Simulation summary

| Formula | Space group | Case | Method | Result | experiment |
|---|---|---|---|---|---|
| SnCd2Se4 | P222_1 | - | HSE | calculated E_gap 1.73 eV | - |
| LuRbTeS | R3m | - | HSE | calculated direct band gap 2.71 eV | - |
| zabuyelite (Li2CO3) | - | start: r²SCAN | G₀W₀@r²SCAN | lowest direct r2SCAN+G0W0 bandgap 9.62 eV; smallest vertical gap minus band gap by single-shot GW on r2SCAN orbitals 0.13 eV | optical gap = 7.5 eV (roughly, between 7.1 and 7.6 eV by the onset's assumed shape, at 295 K, by reflection electron energy loss spectroscopy) |
| TiCu2K2Se4 | P4_2/mcm | - | GGA-PBE | calculated direct band gap 1.38 eV | - |
| VCrF4 | C2/m | - | r²SCAN+U | ΔE_f -2.83 eV per atom | - |
| PdCo2Mn2Sb | P-3m1 | - | r²SCAN | ΔE_f -0.21 eV per atom | - |
| TaEu2K3O6 | C2/m | - | GGA-PBE | net magnetic moment μ 1.17 Bohr magnetons per atom | - |
| MoTlCl6 | R-3m | - | r²SCAN+U+rVV10 | volume per atom 26.2 A^3/atom | - |
| ZrHfMn2O6 | R3 | - | r²SCAN | density 6.56 g/cm^3; signed distance to the hull of all other phases (positive above) 36 meV atom⁻¹; atomisation energy per atom 6.54 eV per atom | - |
| LaI3 | P-62m | - | r²SCAN | density 3.41 g/cm^3; signed distance to the hull of all other phases (positive above) 23 meV atom⁻¹; atomisation energy per atom 3.68 eV per atom | LaI3 (Cmcm): density = 5.63 g/cm³, cohesive energy = 3.67 eV per atom (heats of formation) |
| ScSrCl5 | P2_1/c | - | r²SCAN | net magnetic moment μ 0.00 Bohr magnetons per atom | - |
| AlNi4B4 | Immm | - | GGA-PBE | density 6.39 g/cm^3; signed distance to the hull of all other phases (positive above) 84 meV atom⁻¹; atomisation energy per atom 5.50 eV per atom; DOS at the Fermi level 0.27 per eV per atom | - |
| ThOS | P4/nmm | - | an optimally tuned hybrid (PBE-based, with a spin-orbit correction) | calculated lowest direct band gap minus fundamental band gap from the optimally tuned hybrid 0.00 eV | - |
| KPt2O6 | P-31m | - | r²SCAN | net magnetic moment μ 0.33 Bohr magnetons per atom | - |
| EuMgS2 | R-3m | - | GGA-PBE | density 4.62 g/cm^3; signed distance to the hull of all other phases (positive above) 76 meV atom⁻¹; atomisation energy per atom 4.13 eV per atom; DOS at the Fermi level 0.24 per eV per atom | - |
| YKSe2 | R-3m | - | the RPA on the volume (on PBEsol's orbitals) | equilibrium volume V_0 within the random phase approximation (RPA) 28.44 A^3/atom | - |